Calculated properties

Compound  Symmetry  Method  Volume [Å^3/atom]  experimental value
Cd2HgZnTe4  P1, no. 1  DFT (PBEsol)  32.6  -
HfO2  Pbcn, no. 60  SevenNet-l3i5 (machine-learned potential)  12.4  HfO2 (P21/c): volume = 11.53 Å³/atom (diffraction)